| Compound | Space group | Method | Remark | V/N [Å3/atom] | experimental value |
|---|---|---|---|---|---|
| InAlS2 | #5 | PET-OMat-S (machine-learned potential) | doubtful: it relaxed to a cell whose proportions differ from the given one's by over 8% | 31.3 | - |
| Ru3Pt2Ag | Cm | PET-OMat-S (machine-learned potential) | - | 15.0 | - |
| PuGa2 | #227 | PET-OMat-S (machine-learned potential) | - | 19.4 | - |
| Hf2MoSi2 | P4/mbm | DFT-PBEsol | - | 16.3 | - |
| Y2Pt2In3 | #12 | r2SCAN+SOC | - | 22.1 | - |
| Cd2HgO3 | #44 | SevenNet-0 (machine-learned potential) | - | 17.5 | - |
| Ni3Pt | P63/mmc | MACE-MPA-0 (machine-learned potential) | - | 12.2 | - |
| MnNi6Al | #123 | DFT-PBEsol | - | 10.8 | - |
| Gd2SCl4 | #15 | DFT-PBEsol | - | 22.9 | - |
| MgBe2Te3 | Cc | PET-OMat-S+D3(BJ) (machine-learned potential) | - | 25.1 | - |
| Zr4Zn2S | #12 | PET-OMat-S (machine-learned potential) | - | 19.6 | - |
| MnFe4Co6Ge | #44 | DFT-PBEsol | - | 11.2 | - |
| GdAgIn | #189 | DFT-PBEsol | - | 22.9 | - |
| Li3AcAs2 | #12 | DFT-r2SCAN | - | 20.5 | - |
| YSe2 | #2 | SevenNet-0+D3(BJ) (machine-learned potential) | doubtful: it relaxed to a cell whose proportions differ from the given one's by over 8% | 26.0 | - |
| Ga2SeS | Imm2 | r2SCAN+D3(BJ) | - | 23.0 | - |
| Hf3Pb | #194 | DFT (LDA) | - | 20.8 | - |
| Sc2AuAg3 | #99 | DFT-r2SCAN | - | 18.5 | - |
| Ca2YAu3 | #65 | DFT-r2SCAN | - | 23.3 | - |
| MgCN2 | #166 | r2SCAN+rVV10 | - | 10.8 | - |
| Co4Cu3PtNi6 | #1 | DFT-r2SCAN | - | 11.2 | - |
| Ta3Nb8 | #12 | PET-OMat-S (machine-learned potential) | - | 18.3 | - |
| ZrV2N4 | #63 | PET-OMat-S (machine-learned potential) | - | 9.8 | - |
| LaCo2Ga5 | #71 | DFT-PBEsol | - | 16.4 | - |
| HfSeH2 | #160 | WC | - | 11.7 | - |
| Pt4NiAg | P4/mmm | MACE-MPA-0 (machine-learned potential) | - | 15.2 | - |
| Pb4CdTeSSe3 | #6 | PET-OMat-S (machine-learned potential) | - | 29.5 | - |
| SrNiO3 | #62 | MACE-MPA-0 (machine-learned potential) | doubtful | 11.8 | - |
| 2H-TaS2 | - | rev-vdW-DF2 | - | 19.5 | volume 19.18 Å³/atom (diffraction) |
| MnPt2Al | P4/mmm | DFT-r2SCAN | not the ground state | 14.6 | - |
| Y2Ni8SiGe | #71 | DFT-r2SCAN | - | 13.5 | - |
| YAgAl | P-6m2 | DFT-r2SCAN | - | 21.6 | - |